DFT results

| formula | space group | case | theory | remark | vacuum work function [eV] | expt. |
|---|---|---|---|---|---|---|
| Na2TcI6 | R-3 | sheet, 3 layers | r2SCAN+rVV10 | - | 6.05 | - |
| tetragonal Pd3CuIn2 | P4/mmm | (110) facet, 9.2 Å film | PBEsol | - | 4.66 | - |
| Sc2CuS | - | (110) surface slab, about 10 Å thick (on the ordered crystal's own axes), with Y for the outermost Sc | HSE06 | - | 2.82 | - |
| tetragonal TiCo2Al3 | P4/mmm | (110) facet, 7.9 Å film | HSE06 | doubtful | 4.53 | - |
| tetragonal BeZnSn2As4 | I-42m | (100) facet, 14.4 Å film | PBEsol | - | 4.40 | - |
| La3CoAl3Si2 | P-62m | (10-10) surface, 6.1 Å film | HSE06 | - | 3.03 | - |
| orthorhombic LaMn2SiN | Cmcm | (100) facet, 3.8 Å film | HSE06 | not the ground state; doubtful | 2.76 | - |
| triclinic Pd8GaTe2 | P-1 | (001) facet, 12.7 Å film | HSE06 | doubtful: the cells may differ in a second way, such as a distortion that only some of them made, so their differences needn't come from the stated change | 4.83 | - |
| tetragonal ZrAu | P4/mmm | (110) facet, 10.7 Å film | PBEsol | - | 3.89 | - |
| tetragonal MoCoNi2Si5 | I-4m2 | (100) facet, 3.8 Å film | r2SCAN | - | 4.54 | - |
| tetragonal LaAg3Al | I4mm | (100) facet, 8.6 Å film | r2SCAN | - | 3.56 | - |
| rhombohedral LaNiCuGa | R3m | (11-20) facet, 8.4 Å film | r2SCAN+rVV10 | - | 3.71 | - |
| Hf2ZrCo3 | P4/mmm | (110) surface, 4.4 Å film | HSE12s | doubtful | 4.07 | - |
| monoclinic IrPdSi2 | P21/m | (010) facet, 7.0 Å film | PBEsol | - | 4.82 | - |
| CuI | - | neutral missing Cu atom in a sheet, 36-atom cell | PBEsol | doubtful | 4.82 | - |
| Ga-III | - | (110) facet, 10.0 Å film | PBEsol+D3 | - | 4.31 | Ga (Cmce): work function 4.25 eV |
| rhombohedral BaPd2Au | R-3m | (11-20) facet, 9.2 Å film | HISS | - | 3.39 | - |
| TaRhAl2 | P4/mmm | (110) surface, 8.3 Å film | SOGGA | - | 4.41 | - |
| tetragonal BaScAu | P4/nmm | (100) facet, 9.6 Å film | r2SCAN | - | 2.47 | - |
| Pd3AuBi2Sb6 | R-3 | (0001) surface, 11.1 Å film | r2SCAN | - | 4.25 | - |
| Au3SbBi2 | - | (100) surface slab, about 14 Å thick ({11-20} on the underlying hexagonal axes), with Sn for the outermost Bi | HISS | - | 4.35 | - |
| VGaO2 | - | (11-20) surface slab, about 8 Å thick (on the ordered crystal's own axes), with In for the outermost Ga | LDA+U | doubtful: the cells may be in different spin or electronic states, so their differences needn't come from the stated change | 4.22 | - |
| B1 TaC | - | (001) facet, 4.4 Å film | r2SCAN | - | 3.12 | work function 4.3 eV ((001) face, experiment quoted from Aizawa) |
| trigonal Sr2CaAg3 | P-3m1 | (10-10) facet, 9.3 Å film | r2SCAN | - | 2.72 | - |